Calculated properties

At the PBE level, tetragonal Sn₅STe₄ in I4/mmm shows a lattice constant a of 4.470 Å, a lattice constant c of 31.46 Å, a density of 6.003 g/cm³ and a mean distance to the nearest neighbour of 3.068 Å. At the PBE level, BaAg2ZrTe4 in Cmm2 shows a lattice constant a of 8.818 Å, a lattice constant b of 10.61 Å, a lattice constant c of 6.083 Å, a density of 5.569 g/cm³ and a mean distance to the nearest neighbour of 2.847 Å. At the PBEsol level, monoclinic GeSn₂N₄ in Pm (at 4 GPa) shows a lattice constant a of 8.345 Å, a lattice constant b of 3.275 Å, a lattice constant c of 8.302 Å, a density of 6.091 g/cm³, a mean distance to the nearest neighbour of 1.927 Å and a shortest distance from Sn to its first shell of neighbours of 1.987 Å. At the PBE level, a 2D sheet of GaNbS₂Se₂ shows a lattice constant a of 3.566 Å, a lattice constant b of 6.606 Å, a mean distance to the nearest neighbour of 2.409 Å and a height between the outermost atoms of 3.169 Å. According to PBE, hexagonal HCdOCl in P6₃mc has a lattice constant a of 3.730 Å, a lattice constant c of 10.69 Å, a density of 4.251 g/cm³, a mean distance to the nearest neighbour of 1.752 Å, a shortest distance from Cl to its first shell of neighbours of 2.734 Å and a longest distance from Cl to its first shell of neighbours of 2.830 Å. When it is measured, a = 3.67, c = 10.29 Å (E0_3 type). According to r²SCAN+D3(BJ), monoclinic Sb₄SeTe₅ in Cm (at 4 GPa) has a lattice constant a of 14.84 Å, a lattice constant b of 4.131 Å, a lattice constant c of 9.327 Å, a density of 7.015 g/cm³ and a mean distance to the nearest neighbour of 2.810 Å. At the PBE level, AgFeO2 in Cmcm shows a lattice constant a of 3.019 Å, a lattice constant b of 5.383 Å, a lattice constant c of 12.47 Å, a density of 6.414 g/cm³, a mean distance to the nearest neighbour of 2.042 Å and a shortest distance from O to its first shell of neighbours of 2.022 Å. Experiment gives AgFeO2 (delafossite, R-3m) a density of 6.39 g/cm³ (single crystal, Berman balance in toluene). At the rVV10 level, alpha-tin monosulfide shows a lattice constant a of 11.49 Å, a lattice constant b of 4.064 Å, a lattice constant c of 4.436 Å, a density of 4.833 g/cm³, a mean distance to the nearest neighbour of 2.685 Å and a shortest distance from Sn to another atom of 2.685 Å. Experiment gives SnS (Pnma) a = 3.98, b = 4.33, c = 11.18 Å (orthorhombic layered, on the paper's own axes) and a density of 5.2 g/cm³ (herzenbergite, from X-ray cell). According to PBEsol, orthorhombic Pt₂GeSi in Pmn2₁ ((010) in-plane biaxial strain of +0.5%) has a lattice constant a of 3.645 Å, a lattice constant b of 5.678 Å, a lattice constant c of 6.029 Å, a density of 13.06 g/cm³, a mean distance to the nearest neighbour of 2.457 Å and a shortest distance from Pt to its first shell of neighbours of 2.420 Å. According to PBE+D3(BJ), W2Mo2S5Se3 in P3m1 (-1.5% biaxial strain in the (0001) plane) has a lattice constant a of 3.150 Å, a lattice constant c of 24.81 Å, a density of 7.453 g/cm³, a mean distance to the nearest neighbour of 2.438 Å, a shortest distance from S to its first shell of neighbours of 2.399 Å and a longest distance from S to its first shell of neighbours of 2.400 Å. According to r2SCAN, In3Al3AsSb5 in Pmm2 (-1% biaxial strain in the (001) plane) has a lattice constant a of 4.390 Å, a lattice constant b of 4.407 Å, a lattice constant c of 19.02 Å, a density of 5.004 g/cm³, a mean distance to the nearest neighbour of 2.670 Å and a shortest distance from Sb to its first shell of neighbours of 2.666 Å. At the r2SCAN level, hexagonal LaYH₆O₆ in P-6 ((0001) in-plane biaxial strain of +2.4%) shows a lattice constant a of 6.567 Å, a lattice constant c of 3.617 Å, a density of 4.055 g/cm³, a mean distance to the nearest neighbour of 1.184 Å, a shortest distance from La to its first shell of neighbours of 2.545 Å and a longest distance from La to its first shell of neighbours of 2.601 Å. At the r2SCAN level, trigonal InAlPSb in P3m1 shows a lattice constant a of 4.217 Å, a lattice constant c of 7.079 Å, a density of 4.486 g/cm³, a mean distance to the nearest neighbour of 2.563 Å, a shortest distance from Al to its first shell of neighbours of 2.517 Å and a longest distance from Al to its first shell of neighbours of 2.658 Å. According to PBE+D3(BJ), trigonal TaNBr in P3m1 (at 3 GPa) has a lattice constant a of 3.232 Å, a lattice constant c of 21.68 Å, a density of 9.304 g/cm³, a mean distance to the nearest neighbour of 2.261 Å, a shortest distance from N to its first shell of neighbours of 1.718 Å and a longest distance from N to its first shell of neighbours of 2.062 Å. According to PBE, trigonal rubidium lithium iron fluoride (Rb₂LiFeF₆) in P-3m1 has a lattice constant a of 6.077 Å, a lattice constant c of 5.130 Å, a density of 3.520 g/cm³ and a mean distance to the nearest neighbour of 2.189 Å. At the r2SCAN level, Nb3WO8 in C2/m (-0.75% biaxial strain in the (001) plane) shows a lattice constant a of 9.841 Å, a lattice constant b of 5.620 Å, a lattice constant c of 4.995 Å, a density of 7.100 g/cm³, a mean distance to the nearest neighbour of 1.994 Å and a shortest distance from O to its first shell of neighbours of 1.950 Å. At the PBEsol level, orthorhombic ZrNb₃Si₂Ge₂ in Pmm2 shows a lattice constant a of 3.604 Å, a lattice constant b of 7.686 Å, a lattice constant c of 4.773 Å, a density of 7.175 g/cm³, a mean distance to the nearest neighbour of 2.632 Å and a shortest distance from Nb to its first shell of neighbours of 2.613 Å. According to PBEsol, orthorhombic Ni₂GeSi in Pmc2₁ has a lattice constant a of 3.428 Å, a lattice constant b of 5.628 Å, a lattice constant c of 5.182 Å, a density of 7.245 g/cm³, a mean distance to the nearest neighbour of 2.293 Å and a shortest distance from Ni to its first shell of neighbours of 2.269 Å. At the PBE level, orthorhombic calcium cadmium fluoride (Ca₃CdF₈) in Cmmm (-2% strain applied along the [001] axis) shows a lattice constant a of 7.885 Å, a lattice constant b of 11.05 Å, a lattice constant c of 3.816 Å, a density of 3.840 g/cm³, a mean distance to the nearest neighbour of 2.362 Å and a shortest distance from Ca to its first shell of neighbours of 2.361 Å. At the rev-vdW-DF2 level, W2Mo2Se7Te in Pm (+1.5% biaxial strain in the (100) plane) shows a lattice constant a of 6.833 Å, a lattice constant b of 3.384 Å, a lattice constant c of 11.72 Å, a density of 7.922 g/cm³, a mean distance to the nearest neighbour of 2.565 Å and a shortest distance from Te to its first shell of neighbours of 2.720 Å. At the PBE+D3(BJ) level, monoclinic CuGaI₃Br in Cm shows a lattice constant a of 13.18 Å, a lattice constant b of 3.914 Å, a lattice constant c of 6.969 Å, a density of 5.573 g/cm³, a mean distance to the nearest neighbour of 2.688 Å and a β of the conventional cell of 100.2 °. According to r2SCAN, hexagonal scandium gold germanide (ScAuGe) in P6₃mc ((11-20) in-plane biaxial strain of +1%) has a lattice constant a of 4.348 Å, a lattice constant c of 6.985 Å, a density of 9.222 g/cm³, a mean distance to the nearest neighbour of 2.681 Å, a shortest distance from Ge to its first shell of neighbours of 2.600 Å and a longest distance from Ge to its first shell of neighbours of 3.301 Å. As measured, unstrained ScAuGe (P63mc) has a = 4.308 Å (Guinier powder X-ray diffraction). At the PBEsol level, cubic BST50 (BaSrTi₂O₆) in Fm-3m ((111) in-plane biaxial strain of +1.5%) shows a lattice constant a of 7.941 Å, a density of 5.528 g/cm³, a mean distance to the nearest neighbour of 2.145 Å, a shortest distance from Sr to its first shell of neighbours of 2.786 Å, a longest distance from Sr to its first shell of neighbours of 2.830 Å and a strain normal to the (111) plane of -0.863 %. According to PBE, tetragonal lead titanium tin oxide (Pb₂TiSnO₆) in P4/mmm (at 9 GPa) has a lattice constant a of 3.991 Å, a lattice constant c of 7.932 Å, a density of 8.899 g/cm³, a mean distance to the nearest neighbour of 2.123 Å, a shortest distance from Pb to its first shell of neighbours of 2.761 Å and a longest distance from Pb to its first shell of neighbours of 2.866 Å. At the r2SCAN level, hexagonal lanthanum zinc silicide (LaZn₃Si₂) in P6/mmm (initial space group P6/mmm) shows a lattice constant a of 5.625 Å, a lattice constant c of 3.969 Å, a density of 5.974 g/cm³, a mean distance to the nearest neighbour of 2.678 Å and a shortest distance from Zn to another atom of 2.564 Å. At the PBEsol level, ErSi2 in P6/mmm (-2% biaxial strain in the (0001) plane) shows a lattice constant a of 3.945 Å, a lattice constant c of 3.893 Å, a density of 7.072 g/cm³, a mean distance to the nearest neighbour of 2.517 Å, a shortest distance from Si to its first shell of neighbours of 2.277 Å and a longest distance from Si to its first shell of neighbours of 2.277 Å. In the lab, unstrained ErSi2 (P6/mmm) shows a density of 7.257 g/cm³ (X-ray). In the lab, unstrained ErSi2 (hexagonal, P6/mmm) shows a = 3.78 Å. According to PBE, monoclinic cobalt palladium nickel germanide (Co₂Pd₃Ni₃Ge₈) in Pm ((100) in-plane biaxial strain of +1.6%) has a lattice constant a of 5.491 Å, a lattice constant b of 3.506 Å, a lattice constant c of 12.37 Å, a density of 8.325 g/cm³, a mean distance to the nearest neighbour of 2.414 Å and a shortest distance from Co to its first shell of neighbours of 2.393 Å. At the PBE level, tetragonal lanthanum vanadium chromium oxide (La₂VCrO₆) in P4/mmm shows a lattice constant a of 3.893 Å, a lattice constant c of 7.869 Å, a density of 6.637 g/cm³ and a mean distance to the nearest neighbour of 2.107 Å. According to PBEsol, monoclinic hafnium titanium nitride (Hf₃TiN₄) in P2₁/m ((100) in-plane biaxial strain of -1.2%) has a lattice constant a of 6.313 Å, a lattice constant b of 3.102 Å, a lattice constant c of 8.767 Å, a density of 12.37 g/cm³, a mean distance to the nearest neighbour of 2.161 Å and a shortest distance from Ti to its first shell of neighbours of 2.109 Å. At the r2SCAN level, hexagonal tantalum niobium vanadium nitride (Ta₄NbVN₆) in P-6 (at 5 GPa) shows a lattice constant a of 5.145 Å, a lattice constant c of 5.720 Å, a density of 12.05 g/cm³, a mean distance to the nearest neighbour of 2.060 Å, a shortest distance from V to its first shell of neighbours of 2.112 Å and a longest distance from V to its first shell of neighbours of 2.112 Å. At the PBEsol level, WReO6 in P4/mmm shows a lattice constant a of 5.345 Å, a lattice constant c of 3.778 Å, a density of 7.169 g/cm³, a mean distance to the nearest neighbour of 1.876 Å, a shortest distance from O to its first shell of neighbours of 1.868 Å and a longest distance from O to its first shell of neighbours of 1.911 Å. According to PBE, rhombohedral lithium silver fluoride (Li₄AgF₅) in R-3m has a lattice constant a of 2.929 Å, a lattice constant c of 38.76 Å, a density of 3.989 g/cm³ and a mean distance to the nearest neighbour of 2.087 Å.